Computed values

According to BEEF-vdW, Ge3Si (P3m1) has an atomic volume of 23 Å³/atom. At the PBEsol level, Ti2Ni3 (C2/m) (on the lattice of Ti2Au3) shows a lowest q = 0 optical phonon frequency ν_opt (minus sign if imaginary) of 36.43 cm-1. According to LDA, Heusler ScCu2In (Fm-3m) (-2% biaxial strain in the (001) plane) has an atomic volume of 15 Å³/atom. Experimentally, unstrained ScCu2In (Fm-3m) has a volume of 16.09 Å³/atom (diffraction). At the PBEsol level, Rb2AgAuS2 (P-6m2) shows a computed band-gap energy of 0.0 eV. According to HSE06, SrZrN2 (P4/nmm) (in the unit cell of SrTiN2) has a computed band-gap energy of 2.1 eV. According to HSE06, LiIrS2 (P-3m1) (remark: without LO-TO splitting) has an ω_max(Γ) of 347 cm-1. According to PBEsol, Pd2In3 (P-3m1) (-1.6% biaxial strain parallel to (0001)) (remark: doubtful: the k-mesh, or the interpolation on it, may be too coarse) has a strain-induced change in total energy of 5.390 meV atom⁻¹ and an average in-plane stress (tensile positive) of -3.040 GPa. According to r2SCAN, CsCl-type RuSi (-1.2% [111] uniaxial strain) has an a of 2.910 Å, a mass per unit volume of 8.703 g cm⁻³, a mean distance to the closest neighbouring atom of 2.492 Å, a shortest Si–neighbor distance in the first coordination shell of 2.492 Å, a first-shell Si bond distance (max.) of 2.530 Å and a mean transverse normal strain of 0.449 %. In experiments on unstrained RuSi (CsCl type, Pm-3m), a = 2.909 Å. In experiments on unstrained RuSi (β, B2, Pm-3m), the density is 8.5 g/cm³. At the PBEsol level, MoWAl (Fmm2) (remark: without LO-TO splitting) shows an ω_max(Γ) of 345 cm-1. According to rev-vdW-DF2, SrOs2O6 (P-31m) has an atomic volume of 14 Å³/atom. At the r2SCAN level, InVO4 (Cmcm) (-1.5% biaxial strain in the (100) plane) shows a strain-induced change in total energy of 2.304 meV atom⁻¹ and an average in-plane stress (tensile positive) of -1.832 GPa. According to r2SCAN, Al5AsSb4 (I-4m2) (remark: without LO-TO splitting) has an ω_max(Γ) of 351 cm-1. According to PET-OMat-S+D3(BJ) (machine-learned potential), TiSnS4 (P3m1) ((0001) in-plane biaxial strain of -3%, no out-of-plane cell relaxation) has a lowest q = 0 optical phonon frequency ν_opt (minus sign if imaginary) of 32.70 cm-1. According to PBEsol, CoGe2 (Cmce) (+1.5% biaxial strain in the (001) plane) has an atomic volume of 14 Å³/atom. According to PBEsol, Ta2Nb (P4/nmm) has a lowest q = 0 optical phonon frequency ν_opt (minus sign if imaginary) of 52.54 cm-1. At the WC level, RhNiIn2 (Fm-3m) shows an enthalpy of formation of -0.3 eV per atom. According to PBEsol, chalcopyrite MgSiP2 (I-42d) (+1% [100] uniaxial strain) (remark: without LO-TO splitting) has an ω_max(Γ) of 480 cm-1. At the r2SCAN-L level, Cs2TeBr4I2 (I4/mmm) (remark: doubtful: it includes the strain energy of another functional's geometry) shows an enthalpy of formation of -1.2 eV per atom. According to PBEsol, ordered Ba0.25Sr0.5Ca0.25Se (Cmmm) ((010) in-plane biaxial strain of +1.5%, no out-of-plane cell relaxation) (remark: without LO-TO splitting) has an ω_max(Γ) of 186 cm-1. At the r2SCAN level, Hf3IrAl3Si2 (P-62m) shows an atomic volume of 16 Å³/atom. At the HISS+SOC level, LaIr2Al2 (I4/mmm) (in the unit cell of LaIr2Ga2) shows a computed band-gap energy of 0.0 eV. According to mTASK, YGaN2 (I-42d) has a computed band-gap energy of 3.8 eV. According to PBEsol, HgIn2PbBr4 (C2/m) has an atomic volume of 31 Å³/atom. According to PET-MAD-S 1.6 (machine-learned potential), KGaF3 (P-1) has a bulk modulus K of 24 GPa. According to PET-OMat-S (machine-learned potential), In2Al3N2Sb3 (R3m) has a C11 of -213.3 GPa, a C12 of 300.8 GPa, a C13 of 49.09 GPa, a C33 of 117.5 GPa and a C44 of 11.79 GPa. At the PBEsol level, KTlTeSe4 (Cm) (remark: doubtful) shows a direction-averaged optical dielectric constant of 15.11 and a n_avg (long-wavelength limit, mean over directions) of 3.888. According to PBEsol, InB3P2As2 (Amm2) has an enthalpy of formation of 0.2 eV per atom. According to HSE06, GaAlN2 (R-3m) (+2.4% uniaxial strain along [11-20], other dimensions held) has a computed band-gap energy of 3.3 eV. According to LDA, Zn2ZrN2 (P-3m1) has an enthalpy of formation of -1.0 eV per atom. According to LDA, TiSiC2 (Pmc21) has an electron effective mass m* of 1.06 m0. At the PBEsol level, In3Al3NP5 (P3m1) shows a C44 of 33.78 GPa, a Poisson's ratio νH in the Hill approximation of 0.298, an empirical-model Hv of 5.791 GPa, an aggregate compressional wave velocity VP of 5.856 km/s, an aggregate shear-wave velocity VS of 3.139 km/s and a ΘD (elastic) of 377.5 K. At the r2SCAN level, In5NAs4 (R3m) shows an atomic volume of 26 Å³/atom.